First-principles data

trigonal ordered Mg0.25Zn0.75O [P3m1, No. 156], uniaxial strain ε = +4.5% along [0001]
functional: rigid-ion Morse (force field)
average volume per atom: 11.9 Å^3/atom

vacancy-ordered double perovskite Cs2I6Pt
functional: MACE-MPA-0 (machine-learned potential)
average volume per atom: 46.0 Å^3/atom
experiment: volume = 40.73 Å³/atom (diffraction)